compound	space group	method	remark	result	expt.
Fe1 Sb2 Y6	P-62m	r²SCAN+rVV10	-	max. atomic moment 2.73 μB; saturation magnetisation μ_0M_s 0.03 T; magnitude of the spin polarisation of the Fermi-level density of states 6 %; energetic preference for ferromagnetism over the lowest-lying alternative ordering 56 meV per magnetic atom	-
Fe6 Pb1 Si1	P4/mmm	r2SCAN	-	max. atomic moment 2.79 μB; saturation magnetisation μ_0M_s 1.74 T; magnitude of the spin polarisation of the Fermi-level density of states 31 %; energetic preference for ferromagnetism over the lowest-lying alternative ordering 120 meV per magnetic atom	-
Li1 O4 Si1 V1	Cmcm	r²SCAN+U	-	max. atomic moment 1.52 μB; saturation magnetisation μ_0M_s 0.00 T; energetic preference for ferromagnetism over the lowest-lying alternative ordering -42 meV per magnetic atom	-
Cl6 Mo1 Na3	P-31c	r²SCAN+rVV10	-	max. atomic moment 2.06 μB; saturation magnetisation μ_0M_s 0.00 T; energetic preference for ferromagnetism over the lowest-lying alternative ordering -1 meV per magnetic atom	-
Cs3Eu4YbMo8O32	P1	r2SCAN	the magnetic order is undecided	max. atomic moment 6.30 μB; saturation magnetisation μ_0M_s 0.38 T; magnitude of the spin polarisation of the Fermi-level density of states 100 %; energetic preference for ferromagnetism over the lowest-lying alternative ordering -1 meV per magnetic atom	-
In2 O7 V2	C2/m	HSE06	-	max. atomic moment 0.76 μB; saturation magnetisation μ_0M_s 0.16 T	-
Lu1 Mo1 O4	P2/c	r²SCAN+rVV10	-	max. atomic moment 0.45 μB; saturation magnetisation μ_0M_s 0.00 T; energetic preference for ferromagnetism over the lowest-lying alternative ordering -10 meV per magnetic atom	-
Ba3CoSb2O9	P63/mmc	r²SCAN+U	-	max. atomic moment 2.63 μB; saturation magnetisation μ_0M_s 0.00 T; energetic preference for ferromagnetism over the lowest-lying alternative ordering -8 meV per magnetic atom	ordered moment 1.35 μB (6-layer polytype, for Co, 2.3 K, powder neutron diffraction), saturation moment per atom 0.1293 μB (single crystal, in a saturating field, along c, 1.3 K, pulsed-field magnetization above the 32.8 T saturation field)